First-principles data

orthorhombic ordered InSb0.5As0.5 (Ima2) | PBEsol | E_form: -0.12 eV/atom
orthorhombic WMoCu5Ir (Amm2) | PBEsol | E_form: 0.24 eV/atom
KTl2Bi (Fm-3m) | PBE (remark: without LO-TO splitting) | maximum zone-center phonon frequency (no LO-TO splitting): 114 cm⁻¹
rhombohedral Cd3ZnS3Se (R3m) | PBEsol | volume: 24.0 Å³/atom
orthorhombic ordered Mo0.75W0.25S2 (Imm2), -1% biaxial strain in the (010) plane | r²SCAN+D3(BJ) | first-shell S bond distance (max.): 2.400 Å | εzz (z normal to the (010) plane): 0.385 %
L12 TiPt3 (Pm-3m) | EAM (force field) | bulk modulus B: 220 GPa
rock-salt ScN (Fm-3m), +2.4% uniaxial strain along [110], other dimensions held | PBEsol (remark: without LO-TO splitting) | maximum zone-center phonon frequency (no LO-TO splitting): 309 cm⁻¹; vs experiment: ScN (Fm-3m): highest zone-centre phonon = 340.7 cm⁻¹ (film, spectroscopic ellipsometry)
4H-ZnS | GW (G0W0 from PBE) | calculated energy gap: 3.38 eV; vs experiment: band gap = 3.85 eV (4H)
rhombohedral BaZrPI (R3m), -2.4% biaxial strain in the (10-10) plane | PBEsol | unit cell dimension a: 4.121 Å | c-axis lattice parameter: 23.03 Å | ρ: 5.830 g cm⁻³ | average distance from each atom to its closest neighbor: 2.812 Å | shortest I nearest-neighbour distance: 3.073 Å | first-shell I bond distance (max.): 3.124 Å
monoclinic Na2CdSnSe4 (C2/m), -2.25% biaxial strain in the (010) plane | LDA | volume: 22.4 Å³/atom
tetragonal CoRhNiAl3 (P4mm) | PBEsol (remark: doubtful) | c-axis unscreened plasma energy: 4.154 eV
Al | PET-MAD-S 1.6 (machine-learned potential) | volume: 15.9 Å³/atom; vs experiment: volume = 16.41 Å³/atom (diffraction)
α-CsPbBr3, -2% biaxial strain in the (111) plane | PBE | unit cell dimension a: 5.980 Å | ρ: 4.508 g cm⁻³ | average distance from each atom to its closest neighbor: 3.225 Å | shortest Pb nearest-neighbour distance: 2.990 Å | first-shell Pb bond distance (max.): 2.990 Å | εzz (z normal to the (111) plane): 2.663 %; vs experiment: unstrained CsPbBr3 (cubic perovskite, Pm-3m): a = 5.874 Å; unstrained CsPbBr3 (orthorhombic, Pnma): density = 4.86 g/cm³
Zr2GeSiO8 (P-4m2), +3% biaxial strain in the (100) plane, other dimensions held | PBE0@PBE | calculated energy gap: 6.95 eV
CrPCl (P-6m2) | rev-vdW-DF2 | unit cell dimension a: 3.477 Å | c-axis lattice parameter: 11.54 Å | ρ: 3.256 g cm⁻³ | average distance from each atom to its closest neighbor: 2.397 Å | shortest P nearest-neighbour distance: 2.239 Å | first-shell P bond distance (max.): 2.299 Å
hexagonal LaY (P-6m2), +1.2% biaxial strain in the (0001) plane | PBEsol | unit cell dimension a: 3.654 Å | c-axis lattice parameter: 5.761 Å | ρ: 5.678 g cm⁻³ | average distance from each atom to its closest neighbor: 3.571 Å | shortest Y nearest-neighbour distance: 3.571 Å | first-shell Y bond distance (max.): 3.654 Å